Calculated properties

## CsInSe in No. 63
DFT (PBEsol) results
average volume per atom: 35.3 Å3/atom

## AuAlS2 in Pccm
evGW@r2SCAN results
calculated direct band gap: 2.734 eV

## LaSc2Cu in No. 99
WC results
formation energy: -0.01 eV atom⁻¹

## CaAg2O4 in I41/a
revPBE0 results
calculated VBM–CBM gap: 3.25 eV

## In2Al2P3As in Pmm2
Hartree-Fock results
calculated direct band gap: 7.232 eV

## AuAg2Sn in No. 123
DFT (PBEsol) results
bulk modulus K: 111 GPa

## TaOsRh2 in No. 123
HISS results
remark: doubtful: differences from other cells or methods may come from unequal k-meshes, smearings or other settings; without LO-TO splitting
highest optical phonon frequency at Γ: 247 cm-1

## NbRhNi in I4mm
HSE06 hybrid DFT results
density of states N(E) averaged over approximately EF ± 0.2 eV: 0.319 states/eV per atom
mean magnitude of the group velocity on the Fermi surface: 4.792 10⁵ m/s

## ordered Sn0.25Ge0.125Si0.625 in No. 35
DFT-LDA results
lowest Γ-point phonon frequency excluding acoustic modes (imaginary reported as negative): 68.85 cm-1

## KLiBe2Sb2 in P-3m1
HSE12s results
calculated direct band gap: 1.754 eV

## ZrAuAl in No. 194
r2SCAN meta-GGA results
lowest Γ-point phonon frequency excluding acoustic modes (imaginary reported as negative): -105.8 cm-1

## A15 Ti3Sb
HSE06 hybrid DFT results
average volume per atom: 17.4 Å3/atom
expt.: volume = 17.76 Å³/atom (diffraction)

## InTaO4 in No. 12, -0.75% uniaxial strain parallel to [010]
RS-DDH results
calculated direct band gap: 6.531 eV

## CsClF6 in R-3m
DFT-LDA results
calculated direct band gap: 3.318 eV

## Zr2CSn in No. 166
vdW-DF2 results
average volume per atom: 19.6 Å3/atom

## TaNi2Si2 in No. 139
r2SCAN+rVV10 results
density of states N(E) averaged over approximately EF ± 0.2 eV: 0.450 states/eV per atom